Simulation summary

Compound  Space group  Theory  Volume [Å³ per atom]  experimental value
hexagonal platinum monosulfide  P6_3mc  r2SCAN  19  PtS (P42/mmc): volume 18.36 Å³/atom (diffraction)